Computed values

| crystal | space group | case | functional | remark | result | experiment |
|---|---|---|---|---|---|---|
| rhombohedral BiFeO3 | - | -2% biaxial strain parallel to (0001) | PBEsol0 | - | frequency of the lowest Γ-point optical mode (negative values denote imaginary frequencies) 89.06 cm⁻¹ | - |
| tetragonal Co1 Fe2 Ni1 P4 Pd4 | I-42m | [100], [001] shear strain component = +6.75% | MACE-MPA-0 (machine-learned potential) | - | strain energy per atom 9.309 meV atom⁻¹; shearing stress (τ) 3.373 GPa | - |
| orthorhombic As1 O8 Sc2 Ta1 | Cmmm | - | HSE06 | - | S-wave velocity of the polycrystalline material 4.333 km s⁻¹; θD from the mean sound velocity 643.4 K | - |
| CsCl-type KH | Pm-3m | -1.2% biaxial strain in the (001) plane | PBE0 | - | strain energy per atom 0.944 meV atom⁻¹; mean biaxial stress (tension positive) -0.665 GPa | - |
| Ge2As2Te5 | P-3m1 | -2.25% uniaxial strain along [11-20], other dimensions held | CAM-B3LYP | doubtful | calculated minimum direct energy gap 2.334 eV | - |
| Si3GeN4O2 | P1 | - | r2SCAN | - | average ε∞ 3.344; long-wavelength refractive index n∞ averaged over polarisation directions 1.829 | - |
| tetragonal Pb4 S3 Se2 Sn1 | I4mm | - | PBEsol | - | atomic volume 26.3 A^3/atom | - |
| rhombohedral C1 Se2 W2 | R-3m | - | r2SCAN+D3(BJ) | - | N(E) within ~0.2 eV of EF 0.333 states/eV per atom | - |
| In2TeS | Pmn21 | +1.2% uniaxial strain along [001] | PBEsol | - | a 4.195 Å; length of lattice vector b 4.624 Å; cell parameter along the c axis 11.27 Å; D_calc 5.916 g/cc; average nearest-neighbour interatomic distance 2.639 Å; shortest center-to-vertex distance in the In coordination polyhedron 2.555 Å | - |
| monoclinic Bi3 Rb3 S1 Se3 Te2 | Cm | - | r2SCAN | - | calculated electronic band gap 1.35 eV | - |
| rhombohedral Br1 F6 Li1 | R-3m | - | rMS-RPBEl | - | calculated electronic band gap 3.72 eV | - |
| B1 CdS | - | +1.5% [001] uniaxial strain | PBEsol | doubtful: the gap is so narrow that the bands may be crossed or inverted | calculated minimum direct energy gap 1.725 eV | unstrained CdS (P63mc): band gap 2.42 eV |